With r2SCAN meta-GGA, we obtain for a Li_Pd center (site 2 of 2) in Pd2NiAg3Sn2 (No. 6) (substituted fraction x = 1/8) a lattice parameter a of 4.965 Å, a unit cell dimension b of 4.592 Å, a c of 5.865 Å, a ⟨d⟩ from the doped site to its 12 NNs of 2.897 Å and an atomic volume change ΔΩ/Ω0 of 0.324 %.
Calculations on an Al_Zn center in CoPdZnO4 (No. 74) (substituted fraction x = 1/4) with r2SCAN meta-GGA yield a lattice parameter a of 5.836 Å, a unit cell dimension b of 6.005 Å, a c of 8.452 Å, a ⟨d⟩ from the doped site to its 4 NNs of 1.796 Å and an atomic volume change ΔΩ/Ω0 of 1.134 %.
With r2SCAN+D3(BJ), we obtain for Sc substituting for Nb in 1T-NbSe2 (P-3m1) (11.1% Sc) a lattice parameter a of 3.524 Å, a c of 6.207 Å, a ⟨d⟩ from the doped site to its 6 NNs of 2.641 Å and an atomic volume change ΔΩ/Ω0 of 1.711 %.
Calculations on M-yttrium tantalate with HSE06 hybrid DFT yield a lattice parameter a of 6.966 Å, a unit cell dimension b of 10.96 Å, a c of 5.049 Å, a crystallographic density Dx of 7.563 g/cm^3, an average nearest-neighbor distance ⟨dNN⟩ of 1.957 Å and a conventional unit-cell parameter β of 130.5 °. In the lab, it shows b = 10.931 Å (powder X-ray diffraction, on the paper's own axes). In the lab, YTaO4 (phase not stated) shows a density of 7.5 g/cm³ (Nb-activated phosphor).
Calculations on Sm3AlC (No. 221) with DFT (PBEsol) yield a lattice parameter a of 4.940 Å.
With r2SCAN meta-GGA, we obtain for zincblende manganese selenide a lattice parameter a of 5.923 Å, a crystallographic density Dx of 4.281 g/cm^3, an average nearest-neighbor distance ⟨dNN⟩ of 2.565 Å and an average distance d_avg from Mn to the 4 nearest atoms of 2.565 Å. Experimentally, it has a = 5.88 Å (β, zinc blende). Experimentally, MnSe (Fm-3m) has a density of 5.55 g/cm³ (288 K).
Calculations on Mg7In2Ga2 (No. 12) with DFT (PBEsol) yield a lattice parameter a of 7.092 Å, a unit cell dimension b of 8.498 Å, a c of 8.165 Å, a crystallographic density Dx of 3.769 g/cm^3, an average nearest-neighbor distance ⟨dNN⟩ of 2.848 Å and a conventional unit-cell parameter β of 105.1 °.
With r2SCAN meta-GGA, we obtain for an Ag_Rh center in MgFeRhPt (No. 216) (substituted fraction x = 1/8) a lattice parameter a of 6.134 Å, a ⟨d⟩ from the doped site to its 8 NNs of 2.694 Å and an atomic volume change ΔΩ/Ω0 of 0.994 %.
Calculations on Ti4GaC2 (Cmcm) with r2SCAN meta-GGA yield a lattice parameter a of 3.151 Å, a unit cell dimension b of 10.48 Å and a c of 11.01 Å.
Calculations on an Al_Ge center in Ni7GeSb2P2 (No. 139) (substituted fraction x = 1/4) with r2SCAN meta-GGA yield a lattice parameter a of 3.569 Å, a c of 27.21 Å, a ⟨d⟩ from the doped site to its 12 NNs of 2.523 Å and an atomic volume change ΔΩ/Ω0 of -0.098 %.
Calculations on Mn substituting for Co (site 1 of 3) in Co5Ni3 (Cmmm) (1 in 20) with r2SCAN meta-GGA yield a lattice parameter a of 7.000 Å, a unit cell dimension b of 7.154 Å, a c of 3.434 Å, a ⟨d⟩ from the doped site to its 12 NNs of 2.522 Å and an atomic volume change ΔΩ/Ω0 of 0.963 %.
With r2SCAN meta-GGA, we obtain for IrCuAl6 (P4/mmm) a lattice parameter a of 3.849 Å and a c of 7.825 Å.
Calculations on B substituting for N (next to 3 Ta and 3 V) in Ta2NbVN4 (P-6m2) (1 in 16) with r2SCAN meta-GGA yield a lattice parameter a of 2.917 Å, a c of 11.27 Å, a ⟨d⟩ from the doped site to its 6 NNs of 2.185 Å and an atomic volume change ΔΩ/Ω0 of 0.975 %.
Calculations on niobium oxide dibromide (No. 5) with HSE06+D3 yield a lattice parameter a of 14.34 Å, a unit cell dimension b of 3.873 Å, a c of 6.989 Å, a crystallographic density Dx of 4.766 g/cm^3, an average nearest-neighbor distance ⟨dNN⟩ of 2.205 Å and a conventional unit-cell parameter β of 105.2 °.
With r2SCAN+rVV10, we obtain for a Cd_Sn center in SnSb2Te4 (No. 166) (substituted fraction x = 1/4) a lattice parameter a of 4.327 Å, a c of 41.69 Å, a ⟨d⟩ from the doped site to its 6 NNs of 3.046 Å and an atomic volume change ΔΩ/Ω0 of -1.192 %.
Calculations on an I_Se center in HfPtS2Se2 (No. 164) (substituted fraction x = 1/8) with r2SCAN+rVV10 yield a lattice parameter a of 3.669 Å, a c of 11.66 Å, a ⟨d⟩ from the doped site to its 3 NNs of 2.730 Å and an atomic volume change ΔΩ/Ω0 of 1.243 %.
Calculations on a Sb_Cd center (next to 4 Se) in Cd3Se2Te (No. 157) (substituted fraction x = 1/18) with r2SCAN meta-GGA yield a lattice parameter a of 7.724 Å, a c of 7.308 Å, a ⟨d⟩ from the doped site to its 4 NNs of 2.929 Å and an atomic volume change ΔΩ/Ω0 of 1.666 %.
Calculations on Nb3ReSe8 (No. 8) with r2SCAN+D3(BJ) yield a lattice parameter a of 13.02 Å, a unit cell dimension b of 3.401 Å, a c of 11.78 Å, a crystallographic density Dx of 7.064 g/cm^3, an average nearest-neighbor distance ⟨dNN⟩ of 2.556 Å and a conventional unit-cell parameter β of 98.71 °.
Calculations on Sc6RuP2 (No. 189) with r2SCAN meta-GGA yield a lattice parameter a of 7.193 Å, a c of 3.864 Å, a crystallographic density Dx of 4.151 g/cm^3, an average nearest-neighbor distance ⟨dNN⟩ of 2.754 Å and a shortest interatomic contact of 2.644 Å.
With r2SCAN meta-GGA, we obtain for Au3Ag2 (No. 83) a lattice parameter a of 6.486 Å and a c of 4.132 Å.
Calculations on an In_Cd center in CuCd2GaTe4 (No. 121) (substituted fraction x = 1/8) with r2SCAN meta-GGA yield a lattice parameter a of 6.291 Å, a c of 12.73 Å, a ⟨d⟩ from the doped site to its 4 NNs of 2.851 Å and an atomic volume change ΔΩ/Ω0 of 1.158 %.
Calculations on LiH2SeI (Pmma) with HSE06 hybrid DFT yield a lattice parameter a of 7.498 Å, a unit cell dimension b of 4.313 Å and a c of 6.745 Å.
With r2SCAN meta-GGA, we obtain for a Mg_In center in Ti3In (No. 223) (substituted fraction x = 1/8) a lattice parameter a of 5.234 Å, a ⟨d⟩ from the doped site to its 12 NNs of 2.927 Å and an atomic volume change ΔΩ/Ω0 of 0.032 %.
Calculations on La2AgCu3As4 (C222) with r2SCAN meta-GGA yield a lattice parameter a of 6.245 Å, a unit cell dimension b of 6.273 Å and a c of 9.868 Å.